PBE gives CsTl2HgCl5 [I4/mcm] a volume of 33.7 Å³ per atom.

r2SCAN+U gives Cs2Fe2TiO5 [P-42_1m, #113] a volume of 21.1 Å³ per atom.

r2SCAN+rVV10 predicts that RbAgBr3 [C2/m, #12] has a volume of 30.4 Å³ per atom.

r²SCAN predicts that Rb2Te [Pbcm] has a volume of 50.4 Å³ per atom.

r²SCAN gives K2Nb2MoO9 [Cm, #8] a volume of 13.4 Å³ per atom.

r2SCAN+U gives V3O5 [Cmcm] a volume of 11.2 Å³ per atom. Experimentally, V3O5 (C2/c) has a volume of 10.17 Å³/atom (diffraction).

r2SCAN+rVV10 predicts that potassium hydrogen disilicate (KSi2O4(OH)) [P2_12_12_1, #19] has a volume of 13.1 Å³ per atom.

r²SCAN gives CeIr2B2 [I4/mmm, #139] a volume of 15.0 Å³ per atom. Experimentally, CeIr2B2 (Fddd) has a volume of 15.02 Å³/atom (diffraction).

r²SCAN gives Rh2MnPb [Fm-3m] a volume of 16.1 Å³ per atom. In the lab, it shows a volume of 15.41 Å³/atom (diffraction).

r²SCAN predicts that BaCaIrH5 [P4/nmm] has a volume of 13.7 Å³ per atom.

PBE gives Ca2MnOsO6 [P21/c] a volume of 11.3 Å³ per atom.

PBE predicts that RbMnCrF6 [Imma, #74] has a volume of 16.4 Å³ per atom.

r²SCAN gives sodamide (NaNH2) [P4_222, #93] a volume of 12.4 Å³ per atom. Experiment gives NaNH2 (Fddd) a volume of 11.79 Å³/atom (diffraction).

PBE predicts that Al2Se3 [Cc] has a volume of 26.1 Å³ per atom. In experiments on Al2Se3 (Cc), the volume is 24.63 Å³/atom (diffraction).

r2SCAN+D4 gives chalcostibite copper antimony disulphide a volume of 20.6 Å³ per atom. Experiment gives it a volume of 20.70 Å³/atom (diffraction).

r²SCAN predicts that LiPF6 [P312] has a volume of 10.2 Å³ per atom.

r2SCAN+U gives LaBi3Fe4O12 [Pm, #6] a volume of 13.5 Å³ per atom.

r²SCAN predicts that Ti3AlH [Pm-3m] has a volume of 13.4 Å³ per atom.

r²SCAN gives Li2CaBeN2 [P-42_1m, #113] a volume of 12.1 Å³ per atom.

r²SCAN predicts that Y2GaAs [Pmmn, #59] has a volume of 24.4 Å³ per atom.

r2SCAN+U gives AgUF6 [P4_2/mcm, #132] a volume of 15.0 Å³ per atom.

PBE gives Li3VS4 [P-43m] a volume of 26.5 Å³ per atom.

r2SCAN+U predicts that TlMnPO4 [P63] has a volume of 16.4 Å³ per atom.

HSE06 gives lead zinc tungstate (Pb2ZnWO6) [R3, #146] a volume of 13.3 Å³ per atom.